Calculated properties

When Sc2VO5 (I-4, #82) is calculated with r²SCAN+rVV10, the highest spin magnetic moment among all atomic sites is 1.006 Bohr magnetons.
We ran DFT-LDA on KIrF6(11-20) surface (R-3m, #166) (15.2 Å thick) and found that its highest spin magnetic moment among all atomic sites is 1.187 Bohr magnetons.
When rhombohedral Fe3B7O13Cl is calculated with r2SCAN meta-GGA, the highest spin magnetic moment among all atomic sites is 3.503 Bohr magnetons.
We ran HSE06 hybrid DFT on CuV2O6 (P-1, #2) and found that its highest spin magnetic moment among all atomic sites is 0.753 Bohr magnetons. In experiments on it, the ordered moment is 0.72 μB (triclinic, for Cu, 0 K, powder neutron diffraction with NMR extrapolation).
We ran r²SCAN+rVV10 on Cr substituting for Bi (site 1 of 2) in BiTaO4 (P-1) (1 in 4) (remark: doubtful: differences from other cells or methods may come from unequal k-meshes, smearings or other settings) and found that its highest spin magnetic moment among all atomic sites is 2.575 Bohr magnetons.
When Sr2CuCrO3S (P4/nmm, #129) is calculated with EV93, the highest spin magnetic moment among all atomic sites is 2.745 Bohr magnetons.
We ran r2SCAN meta-GGA on a zinc dopant on an indium site in Sc3In2Al2N7 (R-3m, #166) (Zn doping level: 16.7%) (remark: doubtful) and found that its highest spin magnetic moment among all atomic sites is 0.060 Bohr magnetons.
We ran N12 on MnZnTi2O6 (R3, #146) and found that its highest spin magnetic moment among all atomic sites is 4.284 Bohr magnetons.
When tavorite LiNiSO4F is calculated with mBJ, the highest spin magnetic moment among all atomic sites is 1.853 Bohr magnetons.
We ran HSE06 hybrid DFT on FeMn2S4 (Cm, #8) and found that its highest spin magnetic moment among all atomic sites is 4.042 Bohr magnetons.
When a bromine dopant on a sulfur site in Ni5GeS2 (I4/mmm, #139) (1/8 substitution) is calculated with HSE06 hybrid DFT, the highest spin magnetic moment among all atomic sites is 0.022 Bohr magnetons.
We ran GGA-PBEsol on RbFeO6I(11-20) surface (P312, #149) (10.1 Å thick) and found that its highest spin magnetic moment among all atomic sites is 2.853 Bohr magnetons.
We ran HSE06+D3(BJ) on a free-standing 2D crystal of ZrV2SnSe8 (C2, #5) (1 layer thick) and found that its highest spin magnetic moment among all atomic sites is 1.392 Bohr magnetons.
When Mg2NiO3(11-20) surface (P-3m1, #164) (8.9 Å thick) is calculated with GGA-PBEsol, the highest spin magnetic moment among all atomic sites is 1.545 Bohr magnetons.
We ran PBEsol+U on CuMoO4-III (remark: not the ground state) and found that its highest spin magnetic moment among all atomic sites is 0.709 Bohr magnetons.
We ran optB88-vdW on the neutral hydrogen interstitial in stillwellite-type SrBPO5 (cell size N_atoms = 24) (remark: doubtful: differences from other cells or methods may come from unequal k-meshes, smearings or other settings) and found that its highest spin magnetic moment among all atomic sites is 0.351 Bohr magnetons.
When Rh substituting for Cu in delafossite YCuO2 (R-3m) (25% Rh) is calculated with HSE06 hybrid DFT (remark: doubtful: differences from other cells or methods may come from unequal k-meshes, smearings or other settings), the highest spin magnetic moment among all atomic sites is 1.413 Bohr magnetons.
When CaMn2NAs (Cmcm, #63) is calculated with r²SCAN+rVV10, the highest spin magnetic moment among all atomic sites is 3.305 Bohr magnetons.
When an osmium dopant on a cobalt site in Ca2CoNiN2 (Pmmm, #47) (1/4 substitution) is calculated with HSE12s, the highest spin magnetic moment among all atomic sites is 2.307 Bohr magnetons.
When a neutral Cl vacancy in TlO3Cl (R3m) (35-atom cell) is calculated with GGA-PBEsol (remark: doubtful: the cell's symmetry or starting geometry may have kept it from a lower structure), the highest spin magnetic moment among all atomic sites is 0.278 Bohr magnetons.
We ran r2SCAN meta-GGA on the (11-20) surface of CsYMnBr6 (P312) (14.0 Å film) and found that its highest spin magnetic moment among all atomic sites is 4.615 Bohr magnetons.
When the (100) surface of SrCuCo2F8 (Cmmm) (10.2 Å film) is calculated with GGA-PBEsol, the highest spin magnetic moment among all atomic sites is 2.719 Bohr magnetons.
When NdBi2O4I (P4/mmm, #123) is calculated with AM05+U, the highest spin magnetic moment among all atomic sites is 2.867 Bohr magnetons.
When a (001) film of Co2Ni (about 10 Å thick ({100} on the underlying cubic axes), with Rh for the outermost Co) is calculated with HSEsol, the highest spin magnetic moment among all atomic sites is 2.197 Bohr magnetons.